When ordered GaP$_{0.2}$As$_{0.2}$Sb$_{0.6}$ (R3m) (under biaxial strain of -1.6% in the (10$\bar{1}$0) plane) is calculated with hybrid DFT (HSE06), the volume is 25.3 Å³/atom.
We ran GFN1-xTB (tight binding) on InGaAlAs$_{3}$ (P3m1) (ε_[0001] = -1.5%, uniaxial) and found that its volume is 23.7 Å³/atom.
We ran DFT-PBEsol on B5Bi2As2Sb (R3m) (+1% biaxial strain in the (0001) plane) and found that its volume is 17.3 Å³/atom.
We ran MACE-MPA-0 (machine-learned potential) on ordered Ga$_{0.4}$Al$_{0.2}$In$_{0.4}$Sb (R3m) and found that its volume is 32.3 Å³/atom.
When Ta$_{2}$TiW$_{3}$ (Cmmm) is calculated with hybrid DFT (HSE06), the volume is 16.5 Å³/atom.
We ran hybrid DFT (HSE06) on Sc5SbP4 (Immm) and found that its volume is 20.0 Å³/atom.
We ran PET-OMat-S (machine-learned potential) on baddeleyite-type scandium oxyfluoride and found that its volume is 11.8 Å³/atom. In experiments on it, the volume is 11.46 Å³/atom (diffraction).
When Hf$_{3}$VCN$_{2}$ (I4mm) is calculated with SG4, the volume is 12.5 Å³/atom.
We ran DFT (LDA) on Au$_{2}$Pd$_{3}$In (P$\bar{6}$m2) and found that its volume is 16.2 Å³/atom.
We ran MACE-MPA-0 (machine-learned potential) on ordered Sn$_{0.8}$Ge$_{0.2}$ (I4/m) and found that its volume is 25.8 Å³/atom.
We ran r2SCAN+SOC on NbRuRhPt (Pmmm) and found that its volume is 14.8 Å³/atom.
When Mg$_{2}$Rh$_{6}$C (Fm$\bar{3}$m) is calculated with DFT (LDA), the volume is 13.0 Å³/atom.
When TiV$_{3}$Mo$_{2}$C$_{3}$ (P3m1) is calculated with MACE-MPA-0 (machine-learned potential), the volume is 11.8 Å³/atom.
We ran DFT (r2SCAN) on KSrMgIn (F$\bar{4}$3m) and found that its volume is 36.3 Å³/atom.
When NiB$_{4}$ (R$\bar{3}$m) is calculated with hybrid DFT (HSE06), the volume is 7.2 Å³/atom.
We ran DFT-PBEsol on TaW$_{2}$Ti (Imm2) and found that its volume is 16.1 Å³/atom.